First-principles data

| formula | space group | system | theory | volume [Å³ per atom] | experiment |
|---|---|---|---|---|---|
| Be | P63/mmc | +2.4% uniaxial strain along [0001] | GGA-PBEsol | 8.0 | unstrained Be (P63/mmc): volume = 8.11 Å³/atom (diffraction) |
| AlB2-type LuB2 | - | - | GGA-PBEsol | 10.9 | volume = 11.26 Å³/atom (diffraction) |